* tetragonal Sm2CoGa8 (space group P4/mmm, No. 123): r2SCAN average volume per atom 18.3 A^3/atom
* Hf2Cu2Ga3 (space group Cmmm): r2SCAN average volume per atom 15.8 A^3/atom
* Na2Sn(OH)6 (space group P-3): r2SCAN+rVV10 average volume per atom 9.1 A^3/atom
* Ta5Ga2Si (space group I4/mcm): r2SCAN average volume per atom 16.3 A^3/atom
* rhombohedral AgSn2P (space group R-3m, No. 166): r2SCAN average volume per atom 22.4 A^3/atom
* Pb11GaSn4Te16 (space group Cm): HSEsol average volume per atom 32.2 A^3/atom
* antiperovskite Ca3SnO (space group Pm-3m): r2SCAN+rVV10 average volume per atom 22.1 A^3/atom; vs experimental value: volume = 22.59 Å³/atom (diffraction)
* hexagonal La3MgBi5 (space group P63/mcm, No. 193): r2SCAN+rVV10 average volume per atom 30.2 A^3/atom
* monoclinic OsAsSe (space group P21/c, No. 14): r2SCAN average volume per atom 17.8 A^3/atom
* orthorhombic CaCo2Si3 (space group Cmcm, No. 63): r2SCAN+rVV10 average volume per atom 14.1 A^3/atom
* La9Ni5O19 (space group Imma): r2SCAN average volume per atom 13.2 A^3/atom
* Ag16Ga8B8Se31S (space group P1): HSE06 average volume per atom 22.0 A^3/atom
* tetragonal Ga4GeSb2Te (space group I-4, No. 82): HSE06+D3 average volume per atom 26.6 A^3/atom
* cubic ZrMnPd6 (space group Fm-3m, No. 225): r2SCAN average volume per atom 15.5 A^3/atom
* rhombohedral ScGa3O6 (space group R3, No. 146): r2SCAN+U average volume per atom 10.1 A^3/atom
* HfTiC2 (space group R-3m): r2SCAN average volume per atom 11.3 A^3/atom
* orthorhombic CoGeAs (space group Pmn21, No. 31): r2SCAN average volume per atom 15.0 A^3/atom
* orthorhombic Nb2W (space group Fmmm, No. 69), nonmagnetic calculation: r2SCAN average volume per atom 17.2 A^3/atom
* ZrZn2Ge (space group P4/mmm): r2SCAN average volume per atom 16.4 A^3/atom
* CsYHgSe3 (space group Cmcm): HSE06+D3 average volume per atom 29.6 A^3/atom; vs experimental value: volume = 30.65 Å³/atom (153 K, diffraction)
* monoclinic Gd2Si2O7 (space group P21/c, No. 14): r2SCAN average volume per atom 11.9 A^3/atom; vs experimental value: Gd2Si2O7 (P-1): volume = 12.29 Å³/atom (diffraction)
* monoclinic HgC3NH10I3 (space group P21/c, No. 14): r2SCAN+rVV10 average volume per atom 16.3 A^3/atom
* rhombohedral Ra2Mg17 (space group R-3m, No. 166): r2SCAN average volume per atom 27.3 A^3/atom
* orthorhombic PbGa2Te4 (space group Cccm, No. 66): r2SCAN+rVV10 average volume per atom 31.8 A^3/atom